Simulation summary

Compound  Symmetry  Case  Theory  Remark  Result  expt.
MnZn2Te3  Cm  -  PBE  -  shortest distance from Te to its first shell of neighbours 2.676 Å; longest distance from Te to its first shell of neighbours 2.723 Å  -
Co2Ni3Cu2  Cm  +0.8% uniaxial strain along [001]  PBEsol  -  net moment 0.68 μB per atom  -
Nb2W2Mo  Cm  -  PBEsol  -  volume 16.2 Å³ per atom  -
CoRh2O4  Fd-3m  +2% biaxial strain in the (001) plane  PBEsol  -  net moment 0.00 μB per atom  -
SnSSe  -  atomically thin sheet, +1.2% biaxial strain in its plane  rev-vdW-DF2  -  energy relative to the unstrained cell 2.906 meV/atom; mean in-plane stress, positive in tension 0.905 N/m  -
LiHgC12  P6/mmm  -  PBE  doubtful  volume 13.9 Å³ per atom  -
CaSrZr2O6  Amm2  -  PBEsol  -  volume 14.1 Å³ per atom  -
InGa2AlSb4  R3m  -2% uniaxial strain along [11-20]  MACE-MPA-0 (machine-learned potential)  -  energy relative to the unstrained cell 2.492 meV/atom; uniaxial stress, positive in tension -1.276 GPa  -
TiPtTe4  P2/m  -  PBE  -  density of states within about 0.2 eV of the Fermi level 0.566 states/eV per atom  -
Au2In  P6_3/mmc  -  PW91  -  energy of formation -0.09 eV per atom  -
Ni2Ge  Pnma  -2.25% biaxial strain in the (001) plane  PBEsol  -  calculated band gap 0.00 eV  -
AgCu4CoSn2  R3m  -  PET-OMat-S (machine-learned potential)  -  elastic constant C44 17.31 GPa  -
rock-salt TiN  Fm-3m  -1.5% biaxial strain in the (001) plane  MEAM (force field)  -  lowest optical phonon at the zone centre (negative if imaginary) 408.4 cm⁻¹  -
Nb4AlC3 MAX phase  -  -  PBEsol  -  density of states within about 0.4 eV of the Fermi level 0.288 states/eV per atom  -
Sc2Ge2Te5  P-3m1  -3% biaxial strain in the (0001) plane  GW (G₀W₀@PBE)  -  calculated band gap 0.86 eV  -
VSn2S6  -  atomically thin sheet  PBE  -  net moment 0.00 μB per atom  -
CoPd2NiGe4  Pm  -  PBE  -  energy of formation -0.26 eV per atom  -
CaCu5-type LaCo5  P6/mmm  +2% biaxial strain in the (0001) plane, other dimensions held  vdW-DF2  -  net moment 1.16 μB per atom  unstrained LaCo5 (P6/mmm): saturation moment per atom 1.21 μB
TiIr2NbO8  Cmmm  at 8 GPa  PBE  -  volume 10.9 Å³ per atom  -
hexagonal Ag2O  P-3m1  -2% uniaxial strain along [11-20]  PBE  -  density of states at the Fermi level 0.710 states/eV per atom; mean Fermi velocity 3.437 10⁵ m/s; energy relative to the unstrained cell 0.982 meV/atom; uniaxial stress, positive in tension -0.982 GPa  -
Li2NbBiO6  R-3  -3% biaxial strain in the (11-20) plane  PBEsol  -  lowest optical phonon at the zone centre (negative if imaginary) 77.05 cm⁻¹  -
TaNbP2  P-6m2  -  PBEsol  doubtful  mean Fermi velocity 3.197 10⁵ m/s  -
Ni  Fm-3m  -1.5% biaxial strain in the (111) plane  r2SCAN  -  net moment 0.70 μB per atom  unstrained Ni (Fm-3m): saturation moment per atom 0.6 μB (bulk)
LaScF6  P2/m  on the lattice of LaLuF6  PBE0  -  calculated band gap 7.85 eV  -
CdZnSeTe  I-4m2  -  Stillinger-Weber (force field)  -  energy relative to the Pmm2 order 3.628 meV/atom  -
ordered PtS0.75Se1.25  P3m1  -2.4% biaxial strain in the (0001) plane  r2SCAN+D3(BJ)  -  lattice constant a 3.569 Å; lattice constant c 21.99 Å; density 8.701 g/cm³; mean distance to the nearest neighbour 2.446 Å; shortest distance from Se to its first shell of neighbours 2.476 Å; longest distance from Se to its first shell of neighbours 2.486 Å  -
Fe9NiPtPd  Pm  -  PBEsol  -  energy of formation 0.05 eV per atom  -
hunchunite (Au2Pb)  -  -  PET-OMat-S (machine-learned potential)  -  shear modulus (Hill average) 7.22 GPa; Young's modulus (Hill average) 21.08 GPa; elastic constant C11 89.72 GPa; elastic constant C12 83.10 GPa; elastic constant C44 12.09 GPa  -
NbO2  I4_1/amd  -  PBEsol  -  volume 11.6 Å³ per atom  NbO2 (I41/a): volume 11.59 Å³/atom (diffraction)
ordered MoS0.25Se1.75  P3m1  -  vdW-DF-C09  -  hole mass (harmonic mean over directions) 1.018 m_e  -
GaB5N3P3  Amm2  -  LDA  -  energy of formation -0.19 eV per atom  -
baddeleyite-type TiO2  P21/c  -  PBEsol  -  volume 9.6 Å³ per atom  volume 8.68 Å³/atom (diffraction)